{"formula": "Na3SeO4H", "sg": "#215", "xc": "LDA", "mean atomic volume [Å3/atom]": 13}
{"formula": "PdSiSO2", "sg": "#51", "case": "pressurized to 4 GPa", "xc": "rVV10", "mean atomic volume [Å3/atom]": 12}
{"formula": "ScPd5P", "sg": "#123", "xc": "PBEsol", "mean atomic volume [Å3/atom]": 15}
{"formula": "HfTiBS", "sg": "P63mc", "xc": "rev-vdW-DF2", "mean atomic volume [Å3/atom]": 14}
{"formula": "beta-BeO", "case": "(100) in-plane biaxial strain of +2.4%", "xc": "PBEsol", "mean atomic volume [Å3/atom]": 7, "expt.": "unstrained BeO (P42/mnm): volume = 6.97 Å³/atom (diffraction)"}
{"formula": "Ca2SnO4", "sg": "Pbam", "case": "-3% biaxial strain in the (001) plane", "xc": "rigid-ion Morse (force field)", "mean atomic volume [Å3/atom]": 13, "expt.": "unstrained Ca2SnO4 (Pbam): volume = 13.02 Å³/atom (diffraction)"}
{"formula": "CsCdBi", "sg": "#129", "xc": "LDA", "mean atomic volume [Å3/atom]": 35}
{"formula": "TaAu", "sg": "#123", "xc": "WC", "mean atomic volume [Å3/atom]": 17}
{"formula": "PbSnSe2", "sg": "#160", "xc": "SevenNet-0 (machine-learned potential)", "mean atomic volume [Å3/atom]": 30}
{"formula": "LaGaAl3", "sg": "#107", "xc": "OFR2", "mean atomic volume [Å3/atom]": 20}
{"formula": "MgZnO2", "sg": "#141", "case": "(001) in-plane biaxial strain of -1.5%", "xc": "WC", "mean atomic volume [Å3/atom]": 9}
{"formula": "Rb4HCl2Br", "sg": "#10", "case": "[100] axis strained uniaxially by -0.5%", "xc": "vdW-DF3-opt1", "mean atomic volume [Å3/atom]": 34}
{"formula": "Mo3W2Ru", "sg": "#123", "xc": "TPSS", "mean atomic volume [Å3/atom]": 15}
{"formula": "NICl", "sg": "#2", "xc": "r²SCAN+D3(BJ)", "mean atomic volume [Å3/atom]": 32}
{"formula": "Cs4Sn3PbSb4", "sg": "P3m1", "xc": "HSE06", "mean atomic volume [Å3/atom]": 42}
{"formula": "PdPtNi2GeSi", "sg": "#99", "case": "[110] axis strained uniaxially by -1.6%", "xc": "r²SCAN+rVV10", "mean atomic volume [Å3/atom]": 13}
{"formula": "Zr3Cu3SiGe2", "sg": "#189", "xc": "HSE06", "mean atomic volume [Å3/atom]": 16}
{"formula": "As3BN4", "sg": "#215", "xc": "PBEsol", "mean atomic volume [Å3/atom]": 12}
{"formula": "FeB-type MnB", "case": "(100) in-plane biaxial strain of -1%", "xc": "PBEsol", "mean atomic volume [Å3/atom]": 8, "expt.": "unstrained MnB (Pnma): volume = 8.58 Å³/atom (diffraction)"}
{"formula": "Ba3Mn2O8", "sg": "#166", "xc": "r²SCAN+rVV10", "mean atomic volume [Å3/atom]": 15, "expt.": "volume = 15.53 Å³/atom (295 K, diffraction)"}
{"formula": "Cr2Pt3", "sg": "#139", "xc": "OFR2", "remark": "doubtful", "mean atomic volume [Å3/atom]": 14}
{"formula": "Al2B6N5P3", "sg": "#156", "xc": "r2SCAN", "mean atomic volume [Å3/atom]": 9}
{"formula": "IF", "sg": "#63", "xc": "PET-MAD-S 1.6+D3(BJ) (machine-learned potential)", "remark": "doubtful: it relaxed to a cell whose proportions differ from the given one's by over 8%", "mean atomic volume [Å3/atom]": 27}
{"formula": "2H-NbS2", "case": "[11-20] axis strained uniaxially by +2%", "xc": "LDA", "mean atomic volume [Å3/atom]": 18}
{"formula": "Hg2ZnSeTe2", "sg": "#44", "xc": "r2SCAN", "mean atomic volume [Å3/atom]": 31}
{"formula": "PdCuZn2", "sg": "#123", "xc": "PET-OMAD-S (machine-learned potential)", "remark": "doubtful: it relaxed to a cell whose proportions differ from the given one's by over 8%", "mean atomic volume [Å3/atom]": 13}
{"formula": "SnTe2", "sg": "#166", "xc": "r²SCAN+D3(BJ)", "mean atomic volume [Å3/atom]": 32}
{"formula": "Sr2AlTaO6", "sg": "#87", "xc": "vdW-DF-cx", "mean atomic volume [Å3/atom]": 12}
{"formula": "Hf2Mo2C3N", "sg": "Pmmm", "xc": "PBEsol", "mean atomic volume [Å3/atom]": 11}
{"formula": "Pt5InGe", "sg": "P4/mmm", "xc": "PBEsol", "mean atomic volume [Å3/atom]": 16}
{"formula": "ZrSbSe", "sg": "#71", "xc": "LDA", "mean atomic volume [Å3/atom]": 22}
{"formula": "Ba2S3", "sg": "#2", "xc": "TM", "mean atomic volume [Å3/atom]": 29}